formula & space group & theory & volume [Å³/atom] & expt. \\
\hline
tetragonal TaVSi2As2 & P4mm, tetragonal & GAM & 14 & - \\
CoPt3Cu3 & R3m & MACE-MPA-0 (machine-learned potential) & 14 & - \\
Sr3GeO & Imma & DFT-PBEsol & 25 & Sr3GeO (Pnma): volume = 25.73 Å³/atom (diffraction) \\
Ti5Ta & P2/m & DFT-r2SCAN & 17 & - \\
HgInPSe & R3m & DFT-PBEsol & 27 & - \\
tetragonal V6MoMn & P4/mmm, tetragonal & DFT-HSE06 & 13 & - \\
monoclinic ordered HfSe1.2Te0.8 & Cm, monoclinic & rVV10 & 28 & - \\
cubic trivanadium silicide & Fm-3m, cubic & DFT-PBEsol & 13 & V3Si (Pm-3n): volume = 13.30 Å³/atom (diffraction) \\
β-cobalt & - & DFT-PBEsol & 10 & volume = 11.13 Å³/atom (291 K, diffraction) \\
MgTl2SiTe2Se2 & C2 & PET-OMat-S (machine-learned potential) & 31 & - \\
monoclinic Mo2Pt4Ni3 & C2/m, monoclinic & DFT-r2SCAN & 14 & - \\
tetragonal CeRu4Sn6 & I-42m, tetragonal & DFT-PBEsol & 21 & - \\
YS2 & P21/c & PET-MAD-S 1.6 (machine-learned potential) & 20 & - \\
trigonal Ti2TaC2N & P-3m1, trigonal & MACE-MPA-0 (machine-learned potential) & 10 & - \\
orthorhombic RbCuZnS2 & Cmme, orthorhombic & DFT-r2SCAN & 23 & - \\
monoclinic sodium hexafluoroscandate & P2_1/c, monoclinic & PET-MAD-S 1.6 (machine-learned potential) & 13 & volume = 13.20 Å³/atom (diffraction) \\